## ordered Sc0.5Ga0.5N (space group R-3m), Sn-on-Ga substitution (Sn_Ga), 1 in 7
MACE-MPA-0 (machine-learned potential) results
substitutional energy: 1.84 eV

## rock-salt KI
DFT-PBEsol results
remark: doubtful: it includes the strain energy of another functional's geometry
ΔH_f: -1.63 eV per atom
expt.: formation enthalpy = -330 kJ/mol (298 K, thermochemical table)